Calculated properties

[HSEsol] In2Si2O7 (indium disilicate) (C2/m): computed direct band gap = 4.373 eV
[DFT-PBE] Cd3PSb (P3m1), at 2 GPa: density of states N(E) averaged over approximately E_F ± 0.2 eV = 0.266 states/eV per atom
[DFT-r2SCAN] SrBaHf2O6 (P4/mmm): computed direct band gap = 4.454 eV
[DFT-PBE] LaNiBN (P4/nmm), +3% biaxial strain in the (100) plane, other dimensions held: average nearest-neighbor distance = 1.930 Å, minimum first-shell coordination distance d_min of La = 2.628 Å, longest La bond length in the first coordination shell = 3.157 Å
[PBE+U] LiMgVO4 (Cmcm): volume = 11.2 Å³/atom [observed: volume = 10.80 Å³/atom (293 K, diffraction)]
[MACE-MPA-0 (machine-learned potential)] Cr3SnO8 (C2/m): K_0 = 175 GPa
[GW (G0W0@PBE)] CsKCl2 (R-3m), +1% biaxial strain in the (0001) plane: computed direct band gap = 7.638 eV
[PW91] wurtzite GaSb (P63mc), -1.5% uniaxial strain along [11-20] (remark: doubtful: differences from other cells or methods may come from unequal k-meshes, smearings or other settings): frequency of the lowest Γ-point optical mode (negative values denote imaginary frequencies) = 38.58 1/cm
[revPBE] fcc tantalum: density of states N(E) averaged over approximately E_F ± 0.2 eV = 1.196 states/eV per atom, mean Fermi velocity ⟨v_F⟩ = 5.599 10⁵ m/s
[MACE-MPA-0 (machine-learned potential)] PdCr2RuP4 (P-3m1), -1.2% biaxial strain in the (0001) plane: strain energy E_s = 2.667 meV atom⁻¹, average in-plane stress (tensile positive) = -2.668 GPa
[DFT-PBE] Sr2NiCoO6 (P4/mmm), -1.2% biaxial strain in the (100) plane: volume = 11.3 Å³/atom
[WC] Cd2SSe (P4/mmm), +2% biaxial strain in the (001) plane (remark: doubtful): density of states N(E) averaged over approximately E_F ± 0.2 eV = 0.120 states/eV per atom
[DFT-PBEsol] Fe2Co3Ag3 (P4mm), -0.75% uniaxial strain along [001]: volume = 13.2 Å³/atom
[rev-vdW-DF2] AuO2 (gold dioxide) (Fmmm), +1.5% biaxial strain in the (001) plane: volume = 16.8 Å³/atom
[DFT-PBEsol] SnSiO4 (C2), -0.75% uniaxial strain along [010]: volume = 18.1 Å³/atom
[DFT-PBEsol] Na2AuCuO4 (Amm2): computed band gap E_g = 0.00 eV